DFT results

S1 Sc1 Se1 Y1 (Cm, no. 8) | PBEsol | cell volume per atom 20.2 Å³/atom
silicon diselenide (I-42d, no. 122), +2.4% biaxial strain parallel to (001) | WC | cell volume per atom 25.8 Å³/atom [observed: unstrained SiSe2 (Ibam): volume = 28.28 Å³/atom (diffraction)]
zinc blende cobalt mononitride, under 9 GPa pressure | HSE06 | calculated E_g 0.00 eV
N3 Nb1 Ta1 Ti1 (Amm2, no. 38) | r2SCAN | ΔH_f -1.40 eV atom⁻¹
Na2PdS2 (Immm) | PBEsol (remark: doubtful) | effective mass of electrons 0.39 m0
LaCuIn3 (I4mm) | PBEsol | ΔH_f -0.40 eV atom⁻¹
hafnium trisulfide (P2_1/m, no. 11) | PET-OMat-S+D3(BJ) (machine-learned potential) | frequency of the lowest Γ-point optical mode (negative values denote imaginary frequencies) 66.20 cm^-1
MgScTa (P3m1) | r2SCAN (remark: without LO-TO splitting) | maximum zone-center phonon frequency (no LO-TO splitting) 265 cm^-1
PbB2SnO6 (R-3) | r2SCAN (remark: without LO-TO splitting) | maximum zone-center phonon frequency (no LO-TO splitting) 1233 cm^-1
ordered YAs0.25Sb0.75 (Cmmm, no. 65) | HSE06 | ΔH_f -1.49 eV atom⁻¹
Ga5AlPBi5 (P3m1) | HSE06 (remark: doubtful: it includes the strain energy of another functional's geometry) | ΔH_f -0.03 eV atom⁻¹
Fe1 Ru1 Sc1 Zr1 (F-43m, no. 216) | LAK (remark: doubtful: it includes the strain energy of another functional's geometry) | ΔH_f -0.20 eV atom⁻¹
thallium hexafluorophosphate (R-3, no. 148) | PET-MAD-S 1.6 (machine-learned potential) (remark: without LO-TO splitting) | maximum zone-center phonon frequency (no LO-TO splitting) 789 cm^-1
Cd1 Hg2 S4 Zn1 (Cm, no. 8) | r2SCAN+rVV10 | calculated E_g 0.68 eV
trigonal barium disilicide (P-3m1, no. 164), under +1.8% shear between [0001] and [1-100] | r2SCAN | frequency of the lowest Γ-point optical mode (negative values denote imaginary frequencies) 132.1 cm^-1 | λ_e-ph 0.345 | electron mean free path λ (300 K) 9.167 nm
Al1 Cd1 In1 O4 (Imma, no. 74) | PBEsol | θ_D^el 447.9 K
Ga2 La1 Mg1 Ni2 (C2/m, no. 12) | r2SCAN | a-axis length 7.269 Å | unit-cell edge length b 4.197 Å | c-axis length 7.087 Å | density 6.452 g cm⁻³ | mean NN distance 2.603 Å | La–neighbour distance averaged over the 14 closest atoms 3.384 Å
Mo1 Se2 Te2 V1 (P3m1, no. 156) | r2SCAN+rVV10 | ΔH_f -0.56 eV atom⁻¹
Al2 Pt3 Sr1 (P6/mmm, no. 191) | r2SCAN | a-axis length 5.675 Å | c-axis length 3.921 Å | density 11.04 g cm⁻³ | mean NN distance 2.675 Å [observed: a = 5.663, c = 3.894 Å (293 K, diffraction)]
Hg1 Na4 Sb2 (R-3m, no. 166) | AK13 | hole conductivity effective mass (directional harmonic mean) 1.050 m0
TlHF2 (R-3m), -0.5% uniaxial strain along [0001] | PET-MAD-S 1.6 (machine-learned potential) | cell volume per atom 19.3 Å³/atom
scandium monosulfide (P6_3/mmc, no. 194) | HSE06 | cell volume per atom 17.8 Å³/atom [observed: ScS (Fm-3m): volume = 17.23 Å³/atom (diffraction)]
ordered Pd3Te1.5Se0.5 (R3, no. 146) | PBEsol+DMFT | maximum dynamically screened moment of a d shell in the paramagnetic state 0.025 Bohr magnetons | maximum equal-time d-shell moment 0.757 Bohr magnetons | mass enhancement m*/m 1.047
MgHfF6 (Fm-3m) | HSE06 | a-axis length 7.942 Å | density 4.200 g cm⁻³ | mean NN distance 1.983 Å [observed: a = 7.916 Å (single crystal, 301 K, single-crystal X-ray diffraction)]